Computed values

Calculations on Ca₃SiO (#62) (at p = 1.5 GPa) with HSE yield a volume per atom of 20.5 Å3/atom. When Ca3SiO (Pnma) at ambient pressure is measured, the volume is 20.98 Å³/atom (diffraction).
Calculations on Nb₂Cr₃Ru (#166) with AM05 yield a calculated bandgap energy of 0.00 eV.
Calculations on CsSn4Bi3 (P4/mmm) with optB86b-vdW (remark: doubtful) yield a mean density of states in a window of roughly ±0.2 eV centred on E_F of 0.479 states/eV per atom.
Calculations on HfPd2In (P4/mmm) with GGA-PBEsol yield a mean density of states in a window of roughly ±0.2 eV centred on E_F of 0.505 states/eV per atom, an average electron speed at the Fermi level of 4.224 10⁵ m/s, an arithmetic mean of the Voigt and Reuss shear moduli of 38.24 GPa, a Young's modulus (Voigt–Reuss–Hill average) of 104.7 GPa, a stiffness matrix element C11 of 176.5 GPa and a stiffness matrix element C12 of 132.2 GPa.